LaSbSiO6 [P312] was studied in r²SCAN, at 300 K with vibrations, where its mean atomic volume at T = 300 K (r²SCAN, lattice vibrations included) equals 12.74 A^3/atom.
Within r²SCAN, at 300 K with vibrations, La2CaBaO2F6 [R3m] is found to have a mean atomic volume at T = 300 K (r²SCAN, lattice vibrations included) of 16.51 A^3/atom.
Within r²SCAN, at 300 K with vibrations, IrMg3O6 [R-3] is found to have a mean atomic volume at T = 300 K (r²SCAN, lattice vibrations included) of 10.97 A^3/atom.
Within r²SCAN, at 300 K with vibrations, V3Cr3Al2 [Ia-3d] is found to have a mean atomic volume at T = 300 K (r²SCAN, lattice vibrations included) of 13.83 A^3/atom.
TaLaO4 [Cmc21] was studied in r²SCAN, at 300 K with vibrations, where its mean atomic volume at T = 300 K (r²SCAN, lattice vibrations included) equals 13.79 A^3/atom. When TaLaO4 (Cmc21) is measured, the volume is 13.70 Å³/atom (diffraction).
Within r²SCAN, at 300 K with vibrations, Ga2ZnLi4 [R-3m] is found to have a mean atomic volume at T = 300 K (r²SCAN, lattice vibrations included) of 15.19 A^3/atom.
Within r²SCAN, at 300 K with vibrations, Ga4Ni8HfMg3 [Pm-3m] is found to have a mean atomic volume at T = 300 K (r²SCAN, lattice vibrations included) of 13.06 A^3/atom.
Within r²SCAN, at 300 K with vibrations, Co4TaHf [F-43m] is found to have a mean atomic volume at T = 300 K (r²SCAN, lattice vibrations included) of 13.31 A^3/atom.
Within r²SCAN, at 300 K with vibrations, Pd3USe4 [Pm-3n] is found to have a mean atomic volume at T = 300 K (r²SCAN, lattice vibrations included) of 21.70 A^3/atom.
Within r²SCAN, at 300 K with vibrations, CePbN [P4/nmm] is found to have a mean atomic volume at T = 300 K (r²SCAN, lattice vibrations included) of 22.99 A^3/atom.
Within r²SCAN, at 300 K with vibrations, RhYB2O6 [C2/c] is found to have a mean atomic volume at T = 300 K (r²SCAN, lattice vibrations included) of 9.30 A^3/atom.
Within r²SCAN, at 300 K with vibrations, SnZnCu4 [F-43m] is found to have a mean atomic volume at T = 300 K (r²SCAN, lattice vibrations included) of 14.06 A^3/atom.
M-NbNdO4 was studied in r²SCAN, at 300 K with vibrations, where its mean atomic volume at T = 300 K (r²SCAN, lattice vibrations included) equals 13.64 A^3/atom. In the lab, it shows a volume of 13.14 Å³/atom (diffraction).
Ni3Li [Pm-3m] was studied in r²SCAN, at 300 K with vibrations, where its mean atomic volume at T = 300 K (r²SCAN, lattice vibrations included) equals 10.69 A^3/atom.
MgGe2Br6 [Pa-3] was studied in r²SCAN, at 300 K with vibrations, where its mean atomic volume at T = 300 K (r²SCAN, lattice vibrations included) equals 34.73 A^3/atom.
Within r²SCAN, at 300 K with vibrations, ScVCrGa [F-43m] is found to have a mean atomic volume at T = 300 K (r²SCAN, lattice vibrations included) of 16.78 A^3/atom.
Within r²SCAN, at 300 K with vibrations, TaAlO4 [I41md] is found to have a mean atomic volume at T = 300 K (r²SCAN, lattice vibrations included) of 10.40 A^3/atom. In experiments on TaAlO4 (C2/m), the volume is 11.73 Å³/atom (diffraction).
calcite LuBO3 [R-3c] was studied in r²SCAN, at 300 K with vibrations, where its mean atomic volume at T = 300 K (r²SCAN, lattice vibrations included) equals 11.35 A^3/atom. In experiments on LuBO3 (R-3c), the volume is 11.31 Å³/atom (diffraction).
Within r²SCAN, at 300 K with vibrations, ZrLu2O5 [Cmcm] is found to have a mean atomic volume at T = 300 K (r²SCAN, lattice vibrations included) of 15.05 A^3/atom.
Within r²SCAN, at 300 K with vibrations, Ga4CaAs4 [P-3m1] is found to have a mean atomic volume at T = 300 K (r²SCAN, lattice vibrations included) of 23.14 A^3/atom.
ScSbO4 [Cmmm] was studied in r²SCAN, at 300 K with vibrations, where its mean atomic volume at T = 300 K (r²SCAN, lattice vibrations included) equals 11.96 A^3/atom.
Within r²SCAN, at 300 K with vibrations, beta-TaON [P21/c] is found to have a mean atomic volume at T = 300 K (r²SCAN, lattice vibrations included) of 10.75 A^3/atom. Experimentally, it has a volume of 10.76 Å³/atom (diffraction).
CaAs2O6 [P-31m] was studied in r²SCAN, at 300 K with vibrations, where its mean atomic volume at T = 300 K (r²SCAN, lattice vibrations included) equals 11.61 A^3/atom.